According to rMS-RPBEl, the (001) surface of Nb2Ni7 [C2/m] (11.7 Å film) (remark: doubtful: it includes the strain energy of another functional's geometry) has a surface energy γ of 2.48 J/m^2. At the PET-OMat-S (machine-learned potential) level, Ag4Cu2Ni3 [Cm, monoclinic] shows a shear modulus (VRH average) of 32.23 GPa, an E_VRH of 88.88 GPa, a max. Γ phonon freq. (computed cell) of 256.5 1/cm, an alloy formation enthalpy from the C2/m parent compounds Ag4Cu5 and Ag4Ni5 of 12.03 meV per atom, an isotropic Poisson ratio (VRH) of 0.379 and a longitudinal wave velocity of the polycrystalline aggregate of 4.137 km/s. According to vdW-DF3-opt2, Ni4CuSe8(001) surface [F-43m, cubic] (9.9 Å thick layer) has a density of states within about 0.2 eV of the Fermi energy of 0.557 states/eV per atom. According to HSE06 hybrid DFT, Al5GaPAs2Sb3 [Cm, monoclinic] has a formation enthalpy of -0.41 eV atom⁻¹. According to DFT-LDA, Vac_In^0 (12-fold site) in Sc2IrPtIn4 [Amm2, orthorhombic] (calculated in a cell of 24 atoms) has a density of states within about 0.4 eV of the Fermi energy of 0.544 states/eV per atom. According to DFT (PBEsol), Cd substituting for Ga (site 8 of 8) in Ga2AsSb [Cm] (1 in 24) has a theoretical E_LUMO − E_HOMO of 0.000 eV. According to BLYP, MnCr2TeO8 [Cmmm, orthorhombic] (remark: not the ground state) has a density of states within about 0.4 eV of the Fermi energy of 0.321 states/eV per atom, a spin polarization ratio near the Fermi energy of 34.10 % and a maximum site-projected spin moment of 2.552 Bohr magnetons. According to WC, ScZrTaO6(100) surface [P42nm, tetragonal] (7.2 Å thick layer) has an ionization potential of 7.37 eV. At the HSE06 hybrid DFT level, the (100) surface of Ti2Pt2Pd [P4/mbm] (14.6 Å film) shows an E_vac − EF of 4.34 eV. At the r2SCAN meta-GGA level, WAlO4 [P21/c, monoclinic] shows a volume per atom of 10.1 Å³ per atom. Experimentally, WAlO4 (C2/m) has a volume of 9.78 Å³/atom (diffraction). At the DFT (PBEsol) level, Pt5P2(001) surface [C2/c, monoclinic] (11.0 Å thick layer) shows an E_vac − EF of 4.91 eV. At the DFT-LDA level, Zr3GaN [Cmcm] shows a density of states within about 0.4 eV of the Fermi energy of 0.615 states/eV per atom.